Calculated properties

SCAN+rVV10 run on AuBi (Pmma) finished: electronic density of states near the Fermi level (within about 0.2 eV) = 0.504 states/eV per atom
B3LYP run on HgPb4SeTe4 (I4/mmm) finished: lowest photon energy hν with α ≥ 10 μm⁻¹ = 1.795 eV, reflectance R at λ = 589 nm = 53.90 %, extinction coefficient κ (λ = 589 nm) = 1.928, n at 193 nm = 1.005, extinction coefficient κ (λ = 193 nm) = 1.647
PBEsol run on Sr3Cr2O8 (R-3m), +1.5% uniaxial strain along [0001] finished: volume = 13.6 Å³/atom; vs experiment: unstrained Sr3Cr2O8 (R-3m): volume = 13.89 Å³/atom (diffraction)
PBE0 run on F6MnZr (R-3) finished: magnetic moment = 0.62 Bohr magnetons per atom
PBEsol run on F10Rb4TiV (C2/m) finished: max. atomic spin moment ms = 1.714 μ_B
PET-OMAD-S (machine-learned potential) run on CdLuSn2 (P4/nmm) finished: volume = 23.4 Å³/atom
PBEsol+DMFT run on CuF6Zr (R-3) finished: maximum dynamically screened moment of a d shell in the paramagnetic state = 0.959 μ_B, largest instantaneous d-shell moment m_inst = 0.982 μ_B
rev-vdW-DF2 run on Al3B3N5Sb (Cm), under 2.5 GPa (remark: doubtful) finished: electronic density of states near the Fermi level (within about 0.4 eV) = 0.167 states/eV per atom
PBEsol run on Cl5Cs3Mn (I4/mcm) finished: volume = 33.6 Å³/atom
MACE-MPA-0 (machine-learned potential) run on BeCu2GeSe4 (Ama2) finished: formation enthalpy = -0.33 eV atom⁻¹
r²SCAN run on Hg3MgSe2Te2 (Cmm2) finished: ρ = 6.786 g/cm3, average nearest-neighbour interatomic distance = 2.685 Å, unit cell dimension a = 8.973 Å, lattice constant b = 8.984 Å, unit cell dimension c = 6.309 Å, ⟨dNN⟩ (Hg site, 4-fold coordination) = 2.768 Å
r2SCAN+D3(BJ) run on C6H14Se5 (C2), at 3 GPa (remark: doubtful) finished: harmonic average of the effective mass of holes over crystal directions = 1.003 m_e
r²SCAN run on In4O9Y2 (Cm), (001) biaxial strain, ε∥ = +2%, ε⊥ = 0 finished: strain-induced change in total energy = 10.95 meV/atom, direction-averaged in-plane stress σip (positive for tension) = 6.919 GPa
TM run on NbRu3VW (P4mm) finished: formation enthalpy = -0.12 eV atom⁻¹
HSE06 run on InPbSb (Cm) finished: electronic density of states near the Fermi level (within about 0.4 eV) = 0.408 states/eV per atom
EAM (force field) run on Co2Fe3Ni6Pd (Pm) finished: incompressibility = 154 GPa
SevenNet-l3i5+D3(BJ) (machine-learned potential) run on CClF3 (Cmc2_1) finished: volume = 16.8 Å³/atom
GFN1-xTB (tight binding) run on HgPb4Te5 (C2/m) finished: volume = 29.6 Å³/atom
rMS-RPBEl run on CrHO3Sr2 (Immm) (remark: not the ground state; doubtful: it includes the strain energy of another functional's geometry) finished: formation enthalpy = -2.01 eV atom⁻¹
HSE06 run on BCr (P6_3/mmc) (remark: doubtful: it includes the strain energy of another functional's geometry) finished: formation enthalpy = 0.68 eV atom⁻¹; vs experiment: BCr (Cmcm): formation enthalpy = -75.3 kJ/mol (298.15 K)
AM05 run on CdSe3Te2Zn4 (Cm) finished: electron effective mass m* = 0.09 m_e
r2SCAN+D3(BJ) run on MoSe6W2 (P-6m2), under 1 GPa finished: unit cell dimension a = 3.288 Å, unit cell dimension c = 19.84 Å, ρ = 8.378 g/cm3, average nearest-neighbour interatomic distance = 2.525 Å, shortest center-to-vertex distance in the Mo coordination polyhedron = 2.521 Å, longest Mo–neighbour distance in the first coordination sphere = 2.521 Å
HSE06 run on ZrMnCoSn (F-43m) finished: formation enthalpy = 0.15 eV atom⁻¹
HSE06 run on orthorhombic MoO3Sr, under uniaxial strain of +1.5% in the [001] direction (remark: doubtful) finished: volume = 12.4 Å³/atom